formula & space group & system & lab value & theory & remark & result \\
\hline
VAl₂Ga₃Fe₆ & Immm & - & - & TASK & doubtful & mean density of states in a window of roughly ±0.4 eV centred on E_F 0.863 states/eV per atom; spin polarization around the Fermi energy -64.33 %; maximum spin magnetic moment on a single atom 2.390 Bohr magnetons \\
TiTe₂ & P6₃mc & - & TiTe2 (P-3m1): volume = 26.76 Å³/atom (diffraction) & LDA & - & V/N 25 Å³/atom \\
AuCrLu₂C & P4/mmm & at 4 GPa & - & r2SCAN+SOC & - & mean density of states in a window of roughly ±0.2 eV centred on E_F 0.354 states/eV per atom; max. abs. orbital moment on a single atom 0.043 Bohr magnetons \\
Cd2Hg2ZnTe5 & Cm & - & - & Stillinger-Weber (force field) & - & G_H 17.60 GPa; E_VRH 46.65 GPa; Hill-averaged Poisson ratio 0.325; polycrystalline longitudinal elastic wave velocity v_l 3.170 km/s; aggregate shear-wave velocity V_S 1.614 km/s; Debye temperature Θ_D from the average sound velocity 168.4 K \\
YPtP & P-6m2 & - & - & HSE06 & - & computed E_g 0.0 eV \\
HgZn₂CoMg₂ & C2/m & - & - & PET-OMat-S (machine-learned potential) & - & V/N 17 Å³/atom \\
SnGe4 & Imma & +2.4% biaxial strain in the (100) plane & - & PET-OMat-S (machine-learned potential) & - & minimum optical phonon frequency ω_min at the Γ point (imaginary modes negative) 45.82 1/cm \\
SrMgAu2Ga2 & P-3m1 & - & - & r²SCAN & - & out-of-plane (c-axis) ρλ product 64.98 10⁻¹⁶ Ω m² \\
Al₃In₂MgY₃La₃ & Imm2 & - & - & r²SCAN & - & V/N 27 Å³/atom \\
SrNi2Si2N & I4/mmm & - & - & HSE06 & - & V/N 14 Å³/atom \\
InSb & - & +2% [110] uniaxial strain & unstrained InSb (zinc blende, F-43m): band gap = 0.24 eV & HISS & - & computed E_g 0.6 eV \\
Zr₅C₂N₃ & P6̄m2 & - & - & WC & - & mean density of states in a window of roughly ±0.2 eV centred on E_F 0.524 states/eV per atom \\